Computed values

| Crystal | Symmetry | Case | expt. | Functional | Result |
|---|---|---|---|---|---|
| WNbAlMgN₄ (0 1 1) surface | Pmma | - | - | r2SCAN meta-GGA | workfunction 3.54 eV |
| Cu₂S | Cmcm | no spin | Cu2S (P43212): volume = 15.02 Å³/atom (diffraction) | r2SCAN+rVV10 | atomic volume 15.8 Å^3/atom |
| RhAl₂O₅ | Cmcm | - | - | r2SCAN meta-GGA | maximum magnetic moment on an individual atom 0.22 μ_B; magnetisation μ0M 0.00 T; E(lowest non-FM order) − E(FM) -12 meV per magnetic atom |
| Ni₂Mg₅LiO₈ | Immm | - | - | r2SCAN+U | ΔHf -2.44 eV per atom |
| Ru₂Zn₂O₅ | C2/m | - | - | r2SCAN meta-GGA | atomic volume 10.7 Å^3/atom |
| Se | P4₁ | - | - | r2SCAN+rVV10 | net spin moment 0.00 μB per atom |
| TaFeY₄O₁₀ | Pm | - | - | r2SCAN+U | ΔHf -3.47 eV per atom |
| V6SiN7 | R-3m | - | - | r2SCAN meta-GGA | ρ 6.09 g/cm3; decomposition energy ΔEd (compound minus competing phases) 155 meV per atom; cohesive energy (E_coh) 5.90 eV per atom; total DOS at the Fermi energy 0.26 per eV per atom |
| SnSr₃OS₄ | Cmc2₁ | - | - | r2SCAN meta-GGA | ΔHf -2.01 eV per atom |
| Al₆Be₂O₁₁ | P1̄ | - | - | r2SCAN meta-GGA | ΔHf -3.19 eV per atom |
| MoCrB4 | R-3m | - | - | r2SCAN meta-GGA | bulk modulus 265 GPa |
| antiperovskite NiMn₃N | Pm3̄m | - | - | r2SCAN meta-GGA | bulk modulus 137 GPa |
| Al₇Co₂Fe₅ | C2/m | - | - | r2SCAN meta-GGA | maximum magnetic moment on an individual atom 2.08 μ_B; magnetisation μ0M 0.00 T; modulus of the electron spin polarization P(EF) 0.00 % |
| Mn₃MgO₄ | P4̄3m | - | - | HSE06 hybrid DFT | computed VBM–CBM gap 2.17 eV |
| Mn₂C | Pnnm | - | - | r2SCAN meta-GGA | ρ 6.39 g/cm3; decomposition energy ΔEd (compound minus competing phases) -14 meV per atom; cohesive energy (E_coh) 4.77 eV per atom; total DOS at the Fermi energy 0.45 per eV per atom |
| BiCa₂SrN₃ | P4mm | - | - | r2SCAN meta-GGA | atomic volume 21.3 Å^3/atom |